Computed values

- Hf₃ZrO₈ (hafnium zirconium oxide) (Amm2), +1.6% axial strain in the [100] direction: LDA (VWN) electron effective mass 0.81 m_e
- SrZrO2Br2 (P4mm): PBE+rVV10L volume 20.9 Å³/atom
- NaHgH₃ (sodium mercury hydride) (Pm3̄m): PET-MAD-S 1.6 (machine-learned potential) formation energy 0.16 eV/atom
- SnSiO₄ (Cc), [010]–[001] shear strain: +5.4%: HSE06@PBE calculated smallest direct gap 4.891 eV
- Hg₂Mg₅SeTe₆ (Imm2): r²SCAN volume 33.1 Å³/atom
- omega-phase titanium, +3% biaxial strain parallel to (101̄0), zero out-of-plane strain: r²SCAN lowest optical phonon at the zone centre (negative if imaginary) 120.0 cm⁻¹
- L12 SnPd₃, +0.5% axial strain in the [111] direction: MACE-MPA-0+D3(BJ) (machine-learned potential) (remark: without LO-TO splitting) highest zone-center phonon 211 cm-1
- GeSc₂Te₄ (R3m): LDA volume 27.2 Å³/atom
- α-tin, under an applied pressure of 3 GPa: CHGNet 0.3.0 (machine-learned potential) volume 34.1 Å³/atom [expt.: Sn (Fd-3m) at ambient pressure: volume 34.19 Å³/atom (diffraction)]
- WMo₃Te₈ (tungsten molybdenum telluride) (P6̄m2), biaxial ε_∥ = -1.2%, (0001) plane: PBE calculated band gap 0.81 eV
- Ca₂LaNbO₆ (calcium lanthanum niobium oxide) (Pmm2): PBEsol formation energy -2.94 eV/atom
- intermetallic InCuSn₂ (P6̄m2): PBE (remark: without LO-TO splitting) highest zone-center phonon 153 cm-1
- Ni₂GeSi (P2₁/m): r²SCAN density of states within about 0.2 eV of the Fermi level 0.272 states/eV per atom
- Na9Ga4 (Cmcm): rSCAN density of states within about 0.4 eV of the Fermi level 0.381 states/eV per atom
- Re₂S₃Se (P3m1): PBE+D3(BJ) density 8.720 g/cm³, mean distance to the nearest neighbour 2.415 Å, lattice constant a 3.143 Å, lattice constant c 12.19 Å, mean distance from the Re site to its 6 nearest neighbours 2.436 Å
- Ge4ScBi3Te10 (Pm), -0.75% biaxial strain in the (001) plane: r²SCAN mean in-plane stress, positive in tension -0.736 GPa